ErPdSb (F-43m, #216)
functional: optB86b-vdW
isotropic shear modulus: 46.9 GPa
polycrystalline elastic modulus E: 122 GPa
Poisson coefficient ν in the isotropic approximation: 0.295
c11: 154 GPa
c12: 70.8 GPa
c13: 70.8 GPa
experiment: Young's modulus 123 GPa (half-Heusler, polycrystal, PEM)

olivine-type beryllium aluminum oxide
functional: optB86b-vdW
isotropic shear modulus: 153 GPa
polycrystalline elastic modulus E: 373 GPa
Poisson coefficient ν in the isotropic approximation: 0.220
c11: 416 GPa
c12: 118 GPa
c13: 104 GPa
experiment: shear modulus 160 GPa (single crystal, aggregate average of measured single-crystal elastic constants), Young's modulus 446 GPa, Poisson's ratio 0.3

zinc-blende indium(III) arsenide
functional: r2SCAN0
isotropic shear modulus: 32.6 GPa
polycrystalline elastic modulus E: 83.7 GPa
Poisson coefficient ν in the isotropic approximation: 0.283
c11: 93.2 GPa
c12: 50.1 GPa
c13: 50.1 GPa
experiment: shear modulus 30.5 GPa (isotropic average), Young's modulus 74 GPa, Poisson's ratio 0.282 (isotropic average of measured elastic constants), C11 84.4 GPa (cubic), C12 45.3 GPa (cubic, 298 K)

rock-salt hafnium mononitride (Fm-3m, #225)
functional: HSE
isotropic shear modulus: 170 GPa
polycrystalline elastic modulus E: 426 GPa
Poisson coefficient ν in the isotropic approximation: 0.254
c11: 620 GPa
c12: 122 GPa
c13: 122 GPa
experiment: shear modulus 141 GPa (isotropic average), Young's modulus 420 GPa (ceramic, 298 K, stoichiometric, porosity unknown), Poisson's ratio 0.25 (cubic), C11 679 GPa (rock salt), C12 119 GPa (rock salt)

chalcopyrite CdGeAs2 (I-42d)
functional: HSEsol
isotropic shear modulus: 33.9 GPa
polycrystalline elastic modulus E: 87.1 GPa
Poisson coefficient ν in the isotropic approximation: 0.284
c11: 101 GPa
c12: 51.3 GPa
c13: 53.1 GPa
experiment: shear modulus 28 GPa, Young's modulus 76 GPa, Poisson's ratio 0.32, C11 94.5 GPa (chalcopyrite, single crystal, 290 K, ultrasonic wave velocity), C12 59.6 GPa (tetragonal, single crystal, 298 K), C13 59.6 GPa (single crystal)

C15 ZrMo2
functional: MS2
isotropic shear modulus: 60.3 GPa
polycrystalline elastic modulus E: 164 GPa
Poisson coefficient ν in the isotropic approximation: 0.363
c11: 268 GPa
c12: 167 GPa
c13: 167 GPa
experiment: shear modulus 66.1 GPa (C15 Laves, polycrystal, sample with 5% Mo, corrected for porosity, ultrasonic pulse-echo)

coloradoite (mercuric telluride)
functional: LDA
isotropic shear modulus: 15.2 GPa
polycrystalline elastic modulus E: 41.2 GPa
Poisson coefficient ν in the isotropic approximation: 0.355
c11: 58.6 GPa
c12: 41.8 GPa
c13: 41.8 GPa
experiment: shear modulus 14.6 GPa (290 K, Hill average from single-crystal stiffnesses), Young's modulus 39.4 GPa (290 K, Hill average from single-crystal stiffnesses), Poisson's ratio 0.344 (isotropic average of measured elastic constants), C11 54.8 GPa (zincblende, 290 K), C12 36.6 GPa (zinc blende, 300 K)

B2 nickel titanium
functional: LDA
isotropic shear modulus: 24.6 GPa
polycrystalline elastic modulus E: 70.8 GPa
Poisson coefficient ν in the isotropic approximation: 0.438
c11: 201 GPa
c12: 186 GPa
c13: 186 GPa
experiment: Young's modulus 83 GPa (austenite), Poisson's ratio 0.33 (austenite), C11 180 GPa (B2), C12 150 GPa (B2); TiNi (phase not stated): shear modulus 27 GPa (parent (austenite) phase)

monoclinic Cu2GeS3 (Cc)
functional: r2SCAN+rVV10
isotropic shear modulus: 36.8 GPa
polycrystalline elastic modulus E: 96.6 GPa
Poisson coefficient ν in the isotropic approximation: 0.313
c11: 149 GPa
c12: 60.6 GPa
c13: 51.7 GPa

scheelite-type barium tungsten oxide
functional: rVV10
isotropic shear modulus: 26.4 GPa
polycrystalline elastic modulus E: 69.8 GPa
Poisson coefficient ν in the isotropic approximation: 0.322
c11: 99.9 GPa
c12: 60.1 GPa
c13: 46.3 GPa

rhodochrosite (MnCO3) (R-3c)
functional: rev-vdW-DF2
isotropic shear modulus: 45.2 GPa
polycrystalline elastic modulus E: 119 GPa
Poisson coefficient ν in the isotropic approximation: 0.311
c11: 206 GPa
c12: 87.2 GPa
c13: 69.6 GPa
experiment: C11 224 GPa (Brillouin scattering), C12 93 GPa (Brillouin scattering), C13 76 GPa (Brillouin scattering)

triclinic copper(II) tungstate
functional: r2SCAN+U
isotropic shear modulus: 58.3 GPa
polycrystalline elastic modulus E: 151 GPa
Poisson coefficient ν in the isotropic approximation: 0.298
c11: 199 GPa
c12: 112 GPa
c13: 110 GPa